Simulation summary

| crystal | symmetry | case | measured | functional | result |
|---|---|---|---|---|---|
| trigonal Th₂N₂Se | No. 164 | - | - | PBEsol+SOC | calculated band gap E_g 1.14 eV |
| rocksalt zirconium nitride | No. 225 | +1.5% biaxial strain in the (111) plane | - | r2SCAN+D3(BJ) | ρλ figure of merit for basal-plane transport 6.763 10⁻¹⁶ Ω m²; ρλ product along [001] 6.822 10⁻¹⁶ Ω m²; ΔE vs. the undeformed cell 7.260 meV atom⁻¹; average of the two in-plane principal stresses (tension taken as positive) 6.507 GPa |
| ScNiSn | F-43m | - | ScNiSn (Pnma): volume = 18.03 Å³/atom (diffraction) | r2SCAN meta-GGA | cell volume per atom 19.3 Å³/atom |
| Ga4BNP4 | R3m | - | - | r2SCAN meta-GGA | cell volume per atom 16.7 Å³/atom |
| IrO2 | P42/mnm | +2% uniaxial strain along [100], other dimensions held | - | DFT (PBEsol) | N(E) within ~0.2 eV of E_F 0.492 states/eV per atom; ħω_p (directional average) 3.875 eV; mean ρ_0 × λ over crystal directions 11.98 10⁻¹⁶ Ω m²; ΔE vs. the undeformed cell 4.356 meV atom⁻¹; longitudinal stress in uniaxial tension (+) or compression (−) 6.510 GPa |
| hexagonal YPt | No. 194 | - | YPt (Pnma): formation enthalpy = -208 kJ/mol (powder, direct synthesis calorimetry at 1473 K) | HSE06 hybrid DFT | ΔH_f -1.36 eV/atom |
| tetragonal CaCuGaAl₂ | No. 107 | - | - | r2SCAN meta-GGA | ρλ product along [001] 12.37 10⁻¹⁶ Ω m² |
| tetragonal BeCd₄Se₅ | No. 82 | - | - | MACE-MPA-0 (machine-learned potential) | K_0 45 GPa |